DFT results

## MoCo3 [I4/mmm]
PBEsol results
volume: 11.2 Å³ per atom
measured: MoCo3 (P63/mmc): volume = 11.69 Å³/atom (diffraction)

## Sc3Te2Se [P-3m1], ε_[0001] = -4.5%, uniaxial
r2SCAN results
volume: 23.4 Å³ per atom

## enargite-type Cu3PS4, biaxial ε_∥ = -0.8%, (001) plane
r2SCAN results
elastic strain energy: 1.194 meV/atom
mean in-plane normal stress in the tension-positive convention: -1.411 GPa

## ordered Hf0.5Ti0.5Ir [Imma]
r2SCAN+SOC results
DOS near E_F (about ±0.4 eV): 0.583 states/eV per atom
E_mix (ref. TiIr and HfIr, both Cmmm): 18.17 meV/atom

## Co3RhAs4 [Pm]
PBEsol results
B_0: 179 GPa

## TaNb5 [C2/m]
PET-MAD-S 1.6 (machine-learned potential) results
Hill shear modulus: 15.70 GPa
E_Hill: 44.95 GPa
ν_H: 0.431
longitudinal acoustic velocity (polycrystalline average): 3.644 km/s
shear sound speed (polycrystalline): 1.266 km/s
Debye temperature derived from elastic moduli: 162.8 K

## Be2Sn2BiSb3 [C2]
r2SCAN results
crystal density: 5.976 g/cc
mean nearest-neighbour distance: 2.565 Å
lattice parameter a: 13.73 Å
b: 6.114 Å
c: 6.128 Å
interaxial angle β in the conventional cell: 116.4 degrees

## MgY2HfO6 [R-3]
PBEsol results
ε(0): 18.1

## 2H-YCuO2 [P6_3/mmc]
MS-PBEl results
volume: 15.7 Å³ per atom

## Y4InAl2N7 [R3m]
LDA results
calculated E_gap: 0.75 eV

## ordered Ta0.5Nb0.5Mo [P4/mmm]
rSCAN results
formation energy from the elements: -0.17 eV/atom

## CsSbO2 [C2/c]
OFR2 results
volume: 23.2 Å³ per atom

## BaAu2SiSe2Te2 [C2]
PET-OMat-S (machine-learned potential) results
volume: 31.6 Å³ per atom

## Zr4C3N [Pm-3m], fixed Ti4C3N cell
PBEsol results
ρ(300 K): 7.2 μΩ cm

## TaNbWMo [I4/mmm], -1.5% biaxial strain in the (001) plane, other dimensions held
r2SCAN results
minimum optical phonon frequency ω_min at the Γ point (imaginary modes negative): 125.7 1/cm

## Pb7S2SeTe4 [R3m]
PET-MAD-S 1.6 (machine-learned potential) results
volume: 31.8 Å³ per atom